Computed values

Formula  Symmetry  Case  Theory  Result  experiment
delafossite AgInO$_{2}$  R-3m  Hg dopant on an In site, substituted fraction x = 1/7  r2SCAN  lattice constant a 3.306 Å; lattice constant c 18.93 Å; mean distance from the doped site to its 6 nearest neighbours 2.342 Å; change in volume per atom 1.252 %  -
Co$_{2}$C  Pnnm  -  r2SCAN  lattice constant a 4.320 Å; lattice constant b 4.323 Å; lattice constant c 2.851 Å  a = 4.371, b = 4.447, c = 2.897 Å (diffraction, on the paper's own axes)